| Compound | Symmetry | System | Theory | Remark | Result | experimental value |
|---|---|---|---|---|---|---|
| SiV2MoO10 | - | nanosheet, +0.75% in-plane uniaxial strain perpendicular to the shortest lattice vector | PBEsol | - | theoretical E_gap 1.97 eV | - |
| HfTaTi2Si4 | Pmmm | - | PET-MAD-S 1.6 (machine-learned potential) | without LO-TO splitting | highest optical phonon frequency at Γ 382 cm⁻¹ | - |
| Rb2KInF6 | Fm-3m | - | PBEsol | - | electron band mass 0.56 m0 | - |
| Cs3YBr6 | Fm-3m | - | r²SCAN | - | lattice parameter a 12.32 Å; crystallographic density D_x 3.434 g/cm3; ⟨d_NN⟩ 3.157 Å | - |
| C40 TaSi2 | P6422 | - | PBE | - | theoretical E_gap 0.00 eV | band gap 0 eV (a metal, no gap) |
| hexagonal WO3 | P6/mmm | - | PET-OMAD-S (machine-learned potential) | - | bulk elastic modulus 177 GPa | WO3 (P21/c): bulk modulus 27 GPa |
| Mg3Sn | Pm-3m | - | PBE | doubtful | Fermi velocity averaged over the Fermi surface 9.648 10⁵ m/s | - |
| ordered AlAs0.5Sb0.5 | P3m1 | - | PBEsol | doubtful | cell volume per atom 26.0 Å3/atom | - |